DFT results

α-Sn [Fd-3m], at 3 GPa
functional: GFN1-xTB (tight binding)
cell volume per atom: 33 A^3/atom
experimental value: Sn (Fd-3m) at ambient pressure: volume 34.19 Å³/atom (diffraction)

BaTl₂ intermetallic [P6₃/mmc]
functional: MACE-MPA-0 (machine-learned potential)
cell volume per atom: 35 A^3/atom